{"compound": "La2BiSbO8", "space_group": "C2", "method": "hybrid DFT (HSE06)", "V/N [Å3/atom]": 14.3}
{"compound": "USeO5", "space_group": "P21/m", "experiment": "a = 5.408, b = 9.278, c = 4.255 Å (diffraction, on the paper's own axes)", "method": "rVV10", "a [Å]": 4.254, "lattice parameter b [Å]": 9.476, "lattice parameter c [Å]": 5.356}
{"compound": "Mg2RhNiSb2", "space_group": "C2/c", "system": "Si dopant on a Sb site, 1 in every 8 substituted", "method": "OFR2", "DOS near EF (about ±0.4 eV) [states/eV per atom]": 0.565}
{"compound": "YIr3", "space_group": "C2/m", "system": "neutral H in an interstitial position, periodic cell with 36 atoms", "method": "BEEF-vdW", "DOS near EF (about ±0.4 eV) [states/eV per atom]": 0.867}
{"compound": "orthorhombic calcium titanate", "space_group": "Pnma", "system": "Ba dopant on a Ca site, 1 in every 8 substituted", "method": "r2SCAN+SOC", "ΔE_sub [eV]": 1.05}
{"compound": "Sn2PtSe6", "space_group": "R-3", "system": "free-standing 2D crystal, 1L nanosheet", "method": "GLLB-SC", "remark": "doubtful", "hole eff. mass (directional harmonic avg.) [mₑ]": 0.573}
{"compound": "Ga4Al3AsSb6", "space_group": "P1", "system": "neutral missing Ga atom (site 3 of 4), periodic cell with 42 atoms", "method": "AM05", "remark": "doubtful: the moment doesn't fit the electron count, so bands are partly filled on this k-mesh", "net spin magnetic moment per cell [μB]": 1.119, "largest single-site spin moment (m_max) [μB]": 0.194}
{"compound": "TiPd2Zn3", "space_group": "P4mm", "method": "MACE-MPA-0 (machine-learned potential)", "lowest optical phonon frequency at Γ (imaginary shown as negative) [cm^-1]": 81.65}
{"compound": "Hf3BSe3", "space_group": "P21/m", "system": "(010) surface, 5.3 Å film", "method": "DFT-PBEsol", "DOS near EF (about ±0.2 eV) [states/eV per atom]": 0.581}
{"compound": "Fe3Sn", "space_group": "P63/mmc", "method": "MACE-MPA-0 (machine-learned potential)", "E_form [eV/atom]": 0.07}
{"compound": "Rh6SnSb", "space_group": "Fm-3m", "system": "neutral missing Sn atom, periodic cell with 32 atoms", "method": "vdW-DF2", "DOS near EF (about ±0.4 eV) [states/eV per atom]": 1.054}
{"compound": "Mn2FeCo2Ni7", "space_group": "P4mm", "system": "Li substituting for Mn (next to 12 Ni), 1 in 8", "method": "DFT-PBEsol", "DOS near EF (about ±0.4 eV) [states/eV per atom]": 1.165, "degree of spin polarisation around EF [%]": 2.23, "net spin magnetic moment per cell [μB]": 55.46, "largest single-site spin moment (m_max) [μB]": 3.040}
{"compound": "SnSi2Ge3", "space_group": "Pmm2", "system": "Ga dopant on a Sn site (site 2 of 2), 1 in every 8 substituted", "method": "PET-OMat-S (machine-learned potential)", "ΔE_sub [eV]": -0.23}
{"compound": "α-PbO2", "space_group": "Pbcn", "system": "Fe substituting for Pb, 12.5% Fe", "method": "MS1", "remark": "doubtful: the moment doesn't fit the electron count, so bands are partly filled on this k-mesh", "calculated highest occupied to lowest unoccupied eigenvalue gap [eV]": 0.000}
{"compound": "Hf2Zr2TaS10", "space_group": "P-3m1", "method": "r2SCAN+D3(BJ)", "a [Å]": 3.593, "lattice parameter c [Å]": 29.33}
{"compound": "BaBiSe3", "space_group": "P-1", "system": "neutral Se-on-Bi antisite, 30-atom cell", "experiment": "undoped BaBiSe3 (orthorhombic BaBiSe3 type, P212121): band gap 0.9 eV (powder, 300 K, diffuse reflectance)", "method": "hybrid DFT (HSE06)", "calculated largest Eg near the Fermi energy [eV]": 1.050, "calculated highest occupied to lowest unoccupied eigenvalue gap [eV]": 0.000}